First-principles data

We ran r²SCAN on a (031)-oriented surface of HfVMo in Imma and found that its workfunction is 3.65 eV.

When Sc2Al in P63/mmc is calculated with r²SCAN, the largest atomic magnetic moment is 0.31 μ_B, the spontaneous magnetization is 0.14 T, the abs((N_↑ − N_↓)/(N_↑ + N_↓)) at EF is 53 % and the ferromagnetic stabilization energy relative to the lowest competing magnetic order is 8 meV per magnetic atom.

We ran r²SCAN on CrP2O7 in P2_1 and found that its ΔEf is -2.26 eV atom⁻¹.

When Cu2GaAlSe4 in I-4 is calculated with r²SCAN, the largest principal value of the r2SCAN BTE lattice thermal conductivity tensor at room temperature is 6.80 W m⁻¹ K⁻¹.

When Zr4GeC3 in P63/mmc is calculated with r²SCAN, the bulk modulus K is 183 GPa.

We ran strained cells' stresses (r²SCAN+rVV10) on KSb2Se4 in P-1 and found that its longitudinal (P-wave) modulus fed into AMSET is 33 GPa.

When CdSiN2 in I-42d is calculated with HSE06, the computed minimum vertical gap between the valence and conduction bands is 3.59 eV.

We ran r²SCAN with independent particles and HSE06's gap, at long wavelengths on orthorhombic LaScO3 in Pnma and found that its zero-frequency birefringence at the independent-particle level is 0.035 and its static refractive index in the independent-particle approximation is 2.04. Experiment gives LaScO3 (Pnma) a refractive index of 2.11 (film, ellipsometry at 400 nm).

We ran r²SCAN+D4 on LuSbS3 in P21/m and found that its V/N is 24.6 Å³/atom.

When a (105)-oriented surface of TbNi2Si2 in I4/mmm (no spin) is calculated with r²SCAN, the workfunction is 3.88 eV.

We ran Meep, on r²SCAN on Sc7Sn3N2 in I4/mmm and found that its polarization extinction ratio (PER) of the wire grid at 365 nm is 27.3 dB and its TM transmittance of the wire-grid polarizer at 365 nm is 65 %.

When KAgSn3 in I4mm is calculated with the bands' velocities (r²SCAN, with PBEsol's spin-orbit correction), the ωp (r2SCAN + SOC correction, if any) is 4.59 eV.

We ran rev-vdW-DF2 on Ca2As in R-3m and found that its V/N is 35.2 Å³/atom.

We ran Boltzmann equation in the hybrid HSE06 on AlCrO3 in R-3 (temperature: 300) and found that its mean relative phonon linewidth at room temperature (BTE, HSE06) is 0.65 % and its relative coherence contribution to the lattice thermal conductivity at room temperature (BTE, HSE06) is 0.97 %.

When HfZr2N4 in Pnma is calculated with a fit to the RPA's screening (on r²SCAN's bands), the inverse screening length μ is 1.46 Å⁻¹.

We ran r²SCAN with the gap of HSE06, with independent particles on Ba3Ge6O9N4 in P3 and found that its Im(ñ) of the film at 365 nm is 0.00 and its film n at 365 nm is 1.91.

We ran r²SCAN on the (112) surface of Th2Pd in I4/mcm and found that its surface energy is 1.31 J m⁻².

We ran Boltzmann equation in r²SCAN+rVV10 on Zn3BeTe4 in P-43m and found that its max-to-min anisotropy ratio of the phonon thermal conductivity at room temperature from r²SCAN BTE calculations is 1.00, its lattice thermal conductivity along the least conductive direction at room temperature (BTE, r2SCAN) is 16.46 W m⁻¹ K⁻¹, its mean fractional phonon linewidth ⟨Γ/ω⟩ at room temperature from vdW-corrected r²SCAN is 0.7 % and its r2SCAN BTE lattice thermal conductivity at room temperature, averaged over x, y and z is 16.46 W m⁻¹ K⁻¹.

When MnFeB2 in P2_1/m is calculated with r²SCAN, the bulk modulus K is 234 GPa.

We ran r²SCAN, from the Fermi surface on orthorhombic RuB2 and found that its ⟨ħω_p⟩ is 3.65 eV.

We ran r²SCAN+rVV10 on TmMoO4F in P21/c and found that its shear modulus is 46 GPa and its Young's modulus is 120 GPa.

We ran HSE06 with spin-orbit coupling where it matters, at 300 K on ZnAlON in Pca21 and found that its density of states effective mass of holes calculated with the HSE06 hybrid functional is 2.20 m₀.

We ran r²SCAN on a (0001)-oriented surface of Hf2TaMn3 in P-3m1 and found that its workfunction is 3.48 eV.

When Fe3GaSi2 in P-3m1 is calculated with r²SCAN, the V/N is 10.6 Å³/atom.

We ran r²SCAN on Hf3MoZn2 in Cmmm and found that its electrical resistivity at 300 K is 80.3 micro-ohm cm.

We ran r²SCAN on chalcopyrite ZnSnP2 in I-42d and found that its BTE-calculated LTC along the a axis at room temperature using r2SCAN is 37.75 W m⁻¹ K⁻¹, its κ_lat,b (300 K, BTE, r2SCAN) is 37.75 W m⁻¹ K⁻¹, its κL along c at room temperature (r2SCAN-BTE) is 38.78 W m⁻¹ K⁻¹, its cutoff MFP giving half of the total lattice thermal conductivity at room temperature by the BTE with the r2SCAN meta-GGA is 406.8 nm, its κL (avg., isotopically pure, 300 K, r2SCAN-BTE) is 43.48 W m⁻¹ K⁻¹ and its relative weight of four-phonon processes in the scattering of heat-conducting phonons at room temperature (r2SCAN Boltzmann transport) is 14.7 %. In the lab, ZnSnP2 (I-42d) shows a thermal conductivity of 4.2 W/(m K) (polycrystal, 300 K, flash thermal diffusivity).

When NiTaO3 in P-1 is calculated with r²SCAN+U, the shear modulus is 85 GPa and the Young's modulus is 222 GPa.

When Zn2Sn3O8 in C2/m is calculated with HSE06, the computed bandgap is 3.13 eV.

We ran r²SCAN+rVV10 on a (111)-oriented surface of Cs2HgAsBr6 in Fm-3m and found that its surface energy is 0.10 J m⁻².

We ran r²SCAN+rVV10 on GaV3O8 in Cm (remark: the magnetic order is undecided) and found that its net magnetic moment μ is 0.17 Bohr magnetons per atom.

We ran r²SCAN+rVV10 on AgAlTe2 in Ibam and found that its bulk modulus K is 25 GPa.

We ran GGA-PBEsol on SrCuBi in P6_3/mmc and found that its bulk modulus K is 47 GPa.